* MnFe2Ni8 (space group C2/m): DFT (LDA) (remark: doubtful: it includes the strain energy of another functional's geometry) ΔEf -0.02 eV/atom
* Zr₃S₄Te₂ (space group P3m1), P = 1.5 GPa: DFT-r2SCAN theoretical electronic band gap 0.00 eV
* TaNbInC (space group P3̄m1): DFT (LDA) (remark: doubtful: it includes the strain energy of another functional's geometry) ΔEf -0.51 eV/atom
* Nb4Ru4CN3 (space group Pmm2): DFT-PBEsol average DOS within approximately ±0.4 eV of the Fermi level 0.673 states/eV per atom, relative energy E_rel (reference: I4mm ordering) -1.856 meV atom⁻¹
* Mo₃CrAl₂C₂ (space group P3m1), +2.25% shear deformation between [11̄00] and [112̄0]: DFT-PBEsol average DOS within approximately ±0.2 eV of the Fermi level 0.654 states/eV per atom, strain energy per atom 2.683 meV atom⁻¹, shear stress σs 2.957 GPa
* NbMoCo₆ (space group P4/mmm): r2SCAN+rVV10 average DOS within approximately ±0.2 eV of the Fermi level 0.864 states/eV per atom, spin polarization ratio near the Fermi energy -54.05 %, maximum local spin moment 1.606 Bohr magnetons
* SrMoO3 (space group I4/mcm): DFT-PBEsol average DOS within approximately ±0.4 eV of the Fermi level 0.370 states/eV per atom
* C5H9NO6S (space group P-1), +3% uniaxial strain along [001]: HSE06+D3 cell parameter a 5.619 Å, length of lattice vector b 8.898 Å, cell parameter along the c axis 9.907 Å, D_calc 1.613 g/cm3, avg. NN distance rNN 1.135 Å, shortest H nearest-neighbour distance 1.014 Å [measured: C5H9NO6S (P-1): a = 5.666, b = 9.015, c = 9.775 Å (295 K, X-ray diffraction, on the paper's own axes)]
* HfNb2Si2C5 (space group P3m1): DFT-HSE06 (remark: doubtful: it includes the strain energy of another functional's geometry) ΔEf -0.01 eV/atom
* Mg₂ZnCdO₄ (space group C2/m), lattice fixed to that of Mg₂ZnGeO₄: DFT-PBEsol median optical transition energy 8.149 eV
* CuO (space group R3m), biaxially strained by +0.8% in the (0001) plane: DFT-PBEsol average DOS within approximately ±0.2 eV of the Fermi level 1.200 states/eV per atom, strain energy per atom 0.607 meV atom⁻¹, mean in-plane stress (negative in compression) 1.107 GPa
* Pt2Al3 (space group P-3m1), -1% uniaxial strain along [11-20]: DFT-HSE06 theoretical electronic band gap 0.00 eV
* Ni2In-type MnFeGe, +3% uniaxial deformation along [11̄00]: PBEsol+DMFT largest persistent d-electron local moment in the paramagnet 3.100 Bohr magnetons, largest instantaneous d-shell magnetic moment 3.353 Bohr magnetons
* V3In (space group P4/mmm), on the lattice of Nb3In: r2SCAN+SOC average DOS within approximately ±0.2 eV of the Fermi level 1.270 states/eV per atom, Fermi velocity averaged over the Fermi surface 1.789 10⁵ m/s
* Be₄CdTe₅ (space group I4̄m2): PET-OMat-S+D3(BJ) (machine-learned potential) bulk elastic modulus 56 GPa
* La₂RhPdB₂N₂ (space group C2): r2SCAN+D3(BJ)-ATM cell volume per atom 14.1 Å³ per atom